First-principles data

Formula  Space group  System  Functional  Remark  Result  experiment
Ba₃Fe₂SnO₉ (barium iron tin oxide)  P3̄m1  -  LDA  -  largest on-site spin moment 3.024 μ_B  -
AlBiS₂ (aluminum bismuth sulfide)  P2/c  (010) surface, 10.5 Å film  HSE06  doubtful: it includes the strain energy of another functional's geometry  E_surf 0.44 J m⁻²  -
Ag4TeO4S  P213  -  PBEsol  -  calculated max. energy gap near E_F 1.004 eV; calculated electronic gap between occupied and empty levels 1.004 eV  -
Cu₂ZnBr₄ (copper zinc bromide)  P4̄2m  -  GFN1-xTB (tight binding)  -  CBM effective mass 0.53 m_0  -
ZrRu3C  Pm-3m  Y substituting for Zr, 1 in 8  LDA  doubtful: it includes the strain energy of another functional's geometry  substitutional energy 0.38 eV  -
Y₅Co₂Cu intermetallic  Fmmm  neutral Cu_{Co} defect, 32-atom cell, from the pure elements  r2SCAN  -  formation energy -0.08 eV  -
WPt3Ag2  P4/mmm  -  revTPSS  -  density of states N(E) averaged over approximately E_F ± 0.4 eV 0.602 states/eV per atom  -
8H-ZnS  -  substitutional vanadium on the Zn site (site 2 of 4), 1 in 24  HSE06  -  calculated electronic gap between occupied and empty levels 1.511 eV; total spin moment per cell 3 μ_B; largest on-site spin moment 2.539 μ_B  -
Sc₂SbSe(112̄0) surface  R3̄m  9.9 Å film  HSE06  -  work function 3.49 eV  -
YSc₅Ga₂N₈ (yttrium scandium gallium nitride)  Cm  Si_{Ga} defect (6-fold site), 1 in 6  r2SCAN  doubtful: a label or description may not fit the structure that was computed  average distance from the dopant site to its 6 nearest neighbors 2.145 Å  -
MgScS₂ (magnesium scandium sulfide)  R3̄m  (112̄0) surface, 5.4 Å film  r2SCAN+rVV10  -  E_surf 1.25 J m⁻²  -
LuVO4  P2/c  -  PBEsol  -  volume 10.8 Å³ per atom  LuVO4 (I41/amd): volume = 12.80 Å³/atom (298 K, diffraction)
HfZr2SnSe8  P-3m1  Ga substituting for Sn, 1 in 4  r2SCAN+D3(BJ)  -  substitutional energy 0.70 eV  -
Sc6Ag5AuAl6  P3  -  PET-OMAD-S (machine-learned potential)  -  Debye temperature (elastic) 309.6 K  -
MgRh₂Pt intermetallic  P4/mmm  neutral V_{Pt} defect, 32-atom cell, from the pure elements  r2SCAN  -  formation energy 2.67 eV  -
Hf₂Ta₂S₅Se₃  P3m1  neutral V_{Se} defect (site 1 of 3), 36-atom cell  rVV10  doubtful: the cell's symmetry or starting geometry may have kept it from a lower structure  density of states N(E) averaged over approximately E_F ± 0.4 eV 0.506 states/eV per atom  -
orthorhombic GdVO₃(100) surface  -  8.4 Å film  r2SCAN  not the ground state  largest on-site spin moment 6.776 μ_B  -
Zr₄Co₇Ge₆ (zirconium cobalt germanide)  Im3̄m  neutral V_{Zr} defect, 34-atom cell  MS2  -  density of states N(E) averaged over approximately E_F ± 0.4 eV 0.509 states/eV per atom  -
Zr8C2SO  C2/m  -  HSE06  -  calculated bandgap energy 0.00 eV  -
greenockite (CdS)  -  Te_{Cd} defect, 1 in 24  HSE06  -  a-axis lattice constant 4.172 Å; unit cell dimension c 6.866 Å; average distance from the dopant site to its 4 nearest neighbors 2.845 Å; volumetric strain based on volume per atom 1.462 %  -
TiTa₄W₅ intermetallic  P4/mmm  -  PET-MAD-S 1.6 (machine-learned potential)  -  formation energy per atom -0.07 eV/atom  -
Nb₅Pd₄As₄ (niobium palladium arsenide)  I4/m  (110) surface, 22.2 Å film  r2SCAN  -  E_surf 1.43 J m⁻²  -
MnB (manganese boride)  Cmcm  (001) surface, 17.6 Å film  r2SCAN  -  density of states N(E) averaged over approximately E_F ± 0.2 eV 0.344 states/eV per atom; spin polarization near the Fermi level 3.46 %; largest on-site spin moment 3.112 μ_B  -
WIrCo₂ intermetallic  Cmcm  (110) surface, 9.1 Å film  r2SCAN+rVV10  doubtful: it includes the strain energy of another functional's geometry  E_surf 3.02 J m⁻²  -